Mg5VO6 in C2/m | TASK | largest local spin magnetic moment μ_spin 2.727 Bohr magnetons
ZrAgAl in P-6m2, (11-20) surface, 9.0 Å film | PBEsol | surface energy per unit area 1.7 J m⁻²
SrRh2Ga2 in I4/mmm | r²SCAN | near-Fermi-level density of states (DOS, window half-width ≈ 0.2 eV) 0.290 states/eV per atom
Cu2CdSnTe4 in I-42m, antimony substituting for cadmium (Sb(Cd)), on 1 of 5 sublattice sites | r²SCAN | calculated widest band gap in the vicinity of the Fermi level 0.406 eV | calculated gap between the highest occupied and lowest unoccupied levels 0.000 eV
LaAl2Ge2, (11-20) film, about 8 Å thick, with Mg for the outermost La | PBEsol | work function Φ 4.1 eV
Zn3SSeTe in Imm2, iodine substituting for selenium (I(Se)), on 1 of 5 sublattice sites | MACE-MPA-0 (machine-learned potential) | ΔE_sub 0.7 eV
Rh2CuAl in Fm-3m, (110) surface, 10.4 Å film | WC | work function Φ 5.0 eV
W2MoGe2Si4 in I4mm, (1 1 0) facet, 4.6 Å thin film | rev-vdW-DF2 | near-Fermi-level density of states (DOS, window half-width ≈ 0.2 eV) 0.731 states/eV per atom
W2ReS4Se2 in Cm, sheet, 2-layer slab | SG4 | calculated band-gap energy 0.0 eV
Ag6Al in I4/mmm, (0 0 1) facet, 13.5 Å thin film | LDA (remark: doubtful: it includes the strain energy of another functional's geometry) | surface energy per unit area 1.2 J m⁻²
Al3PAs2 in P63mc, (10-10) facet, 6.9 Å thin film | HSEsol | calculated smallest direct gap 2.496 eV
ZrMo3C2N2 in C2/m, (010) surface, 7.4 Å film | PBEsol | near-Fermi-level density of states (DOS, window half-width ≈ 0.2 eV) 0.525 states/eV per atom
molybdenum digermanide (MoGe2) in P6222 | MACE-MPA-0 (machine-learned potential) | volume 15 Å³ per atom; vs observed: MoGe2 (Pnma): volume = 15.65 Å³/atom (diffraction)
Ca3MgIn4 in P4/mmm, (1 1 0) facet, 13.1 Å thin film | r²SCAN+D3(BJ) (remark: doubtful: the cell's symmetry or starting geometry may have kept it from a lower structure) | near-Fermi-level density of states (DOS, window half-width ≈ 0.2 eV) 0.373 states/eV per atom
Cs2CaSe2 in C2/c, neutral oxygen interstitial (O(i)), pure-element reservoirs, 30-atom supercell | r²SCAN (remark: doubtful: it includes the strain energy of another functional's geometry) | E_form -1.4 eV
Co3Ag2Cu3 in P3m1, platinum substituting for copper (Pt(Cu)) (site 2 of 3), doped with 16.7% platinum | PBEsol+DMFT | highest long-lived on-site d-electron moment in the paramagnetic (PM) phase 1.342 Bohr magnetons | largest instantaneous d-shell magnetic moment 1.792 Bohr magnetons
Sc4Se4TeS in C2/m | B3LYP | calculated band-gap energy 2.4 eV
InAl5As5Sb in Pm, neutral arsenic on the aluminum site (As(Al)) (site 5 of 5), 24 atoms/cell | DD-r²SCANH | calculated widest band gap in the vicinity of the Fermi level 0.754 eV | calculated gap between the highest occupied and lowest unoccupied levels 0.754 eV
fcc palladium, substitutional rhenium dopant (Re(Pd)), doped with 3.7% rhenium | HISS | near-Fermi-level density of states (DOS, window half-width ≈ 0.4 eV) 0.953 states/eV per atom
FePd8Ni2 in C2/m | PBEsol | near-Fermi-level density of states (DOS, window half-width ≈ 0.4 eV) 1.217 states/eV per atom | near-EF spin polarization -41.30 % | largest local spin magnetic moment μ_spin 3.299 Bohr magnetons
1T-ZrTe2 in P-3m1 | LDA (remark: doubtful) | near-Fermi-level density of states (DOS, window half-width ≈ 0.4 eV) 0.323 states/eV per atom
In4P2AsSb in Cm, neutral copper interstitial (Cu(i)), pure-element reservoirs, 32-atom supercell | SevenNet-0 (machine-learned potential) | E_form 0.9 eV
KNa2ScI6 in R3, neutral iodine vacancy (V(I)) (site 1 of 2), pure-element reservoirs, 30-atom supercell | r²SCAN | E_form 2.9 eV
Sc8Fe2InGa5 in I4/mmm | LDA (remark: doubtful: it includes the strain energy of another functional's geometry) | ΔEf -0.5 eV atom⁻¹
BaAl2S2Se2 in Cccm, As substituting for S, 1 in 8 | r²SCAN | ΔE_sub 3.0 eV
SnBi4S7 in P-3m1, chlorine substituting for sulfur (Cl(S)) (site 2 of 4), on 1 of 21 sublattice sites | r²SCAN (remark: doubtful: it includes the strain energy of another functional's geometry) | ΔE_sub -0.2 eV
Ca2YAu2AgIn3 in Cm, cadmium substituting for calcium (Cd(Ca)), on 1 of 6 sublattice sites | r²SCAN | near-Fermi-level density of states (DOS, window half-width ≈ 0.4 eV) 0.447 states/eV per atom
Ge4C in R-3m, (11-20) facet, 5.6 Å thin film | r²SCAN | work function Φ 4.6 eV
IrPd5 in P-6m2, (11-20) facet, 5.5 Å thin film | r²SCAN | surface energy per unit area 1.9 J m⁻²
ZrFe10Si2 in C2/m, neutral silicon vacancy (V(Si)), 26 atoms/cell | r²SCAN | near-Fermi-level density of states (DOS, window half-width ≈ 0.4 eV) 0.596 states/eV per atom | near-EF spin polarization -28.44 % | net spin magnetic moment per cell 47.93 Bohr magnetons | largest local spin magnetic moment μ_spin 2.877 Bohr magnetons
CuGaAl in P4/nmm, (1 0 0) facet, 4.1 Å thin film | optB88-vdW (remark: doubtful: it includes the strain energy of another functional's geometry) | surface energy per unit area 1.1 J m⁻²
Ag3TeSeS2F in Cm | WC (remark: doubtful: it includes the strain energy of another functional's geometry) | mixing enthalpy with respect to R3m Ag3TeS3F and R3m Ag3TeSe3F -4.527 meV/atom